Calculated properties

PBE+D3(BJ) predicts that MoSTe (R3m) has a bulk modulus of 60 GPa.
SevenNet-0 (machine-learned potential) predicts that GeSi7C8 (R3m) has a bulk modulus of 203 GPa.
PET-OMat-S (machine-learned potential) gives Ag2Cl (P-3m1) a bulk modulus of 52 GPa.
CHGNet 0.3.0 (machine-learned potential) gives cubic ZrSrO3 a bulk modulus of 149 GPa. In the lab, ZrSrO3 (Pnma) shows a bulk modulus of 157 GPa (powder, quoted from McKnight et al. and Knight and Bull).